Simulation summary

Task: estimate the PBEsol+D3 result for CdZn3S3Se (Pm, No. 6) (+1.5% biaxial strain in the (001) plane).
Answer: calculated lowest direct band-gap energy E_dir 1.433 eV

Q: What does revPBE+D3(BJ) give for silver bromide (Fm-3m, No. 225) (on the lattice of AgCl)?
A: The calculated lowest direct band-gap energy E_dir is 3.620 eV.
Measurements on unstrained AgBr (phase not stated) find a smallest direct gap of 4.44 eV (4.2 K, exciton peak plus binding energy, optical absorption).

Q: What does HSE03 give for YScTa2O8 (P2)?
A: The calculated lowest direct band-gap energy E_dir is 5.546 eV.

Q: What does HSE06@PBE give for SrGeMoO6 (P312, No. 149)?
A: The calculated lowest direct band-gap energy E_dir is 3.768 eV.

Q: What does hybrid DFT (HSE06) give for a sheet of HfS2 (+0.75% biaxial strain in its plane)?
A: The calculated lowest direct band-gap energy E_dir is 3.004 eV.

Task: estimate the HSE06@PBE result for cesium magnesium bromide (P6_3/mmc, No. 194) (on the lattice of CsCdBr3).
Answer: calculated lowest direct band-gap energy E_dir 5.032 eV

Task: estimate the hybrid DFT (HSE06) result for CdHgTe2 (P-4m2, No. 115).
Answer: calculated lowest direct band-gap energy E_dir 0.573 eV

Q: What does hybrid DFT (HSE06) give for BaPbSn2O6 (Amm2, No. 38)?
A: The calculated lowest direct band-gap energy E_dir is 3.366 eV.

Task: estimate the DFT-PBEsol result for zinc oxide.
Answer: calculated lowest direct band-gap energy E_dir 0.649 eV
Experiment gives it a band gap of 3.3 eV (298 K).

Q: What does hybrid DFT (HSE06) give for Zn6S5Se (P3m1, No. 156)?
A: The calculated lowest direct band-gap energy E_dir is 2.810 eV.

Task: estimate the hybrid DFT (HSE06) result for rutile GeO2 (P42/mnm).
Answer: calculated lowest direct band-gap energy E_dir 3.535 eV
In experiments on GeO2 (P42/mnm), the band gap is 4.68 eV (rutile, 10 K, optical absorption).

Q: What does PBE0@PBE give for Cs6ZnSnS6 (Cm, No. 8)?
A: The calculated lowest direct band-gap energy E_dir is 3.809 eV.

Task: estimate the GLLB-SC result for boron nitride (F-43m, No. 216).
Answer: calculated lowest direct band-gap energy E_dir 11.36 eV
In the lab, BN (hexagonal (layered), P63/mmc) shows a smallest direct gap of 6.42 eV (film, 300 K, photocurrent excitation spectroscopy).

Q: What does HSE06@PBE give for Al3GaN4 (Pm-3m, No. 221) (at 12 GPa)?
A: The calculated lowest direct band-gap energy E_dir is 3.668 eV.
Experiment gives Al0.75Ga0.25N (alloy, wurtzite, P63mc) a band gap of 5.25 eV (film, 300 K, deep-UV photoluminescence).

Q: What does DFT-PBE give for alpha-silicon nitride (-0.75% biaxial strain in the (0001) plane)?
A: The calculated lowest direct band-gap energy E_dir is 4.863 eV.
Measurements on unstrained Si3N4 (P31c) find an optical gap of 5.6 eV (powder, diffuse reflectance edge).

Q: What does DFT-PBE give for silica (C222_1, No. 20) (+1% biaxial strain in the (001) plane)?
A: The calculated lowest direct band-gap energy E_dir is 5.549 eV.
In experiments on unstrained SiO2 (P42/mnm), the optical gap is 8.75 eV (single crystal, 290 K, optical absorption threshold).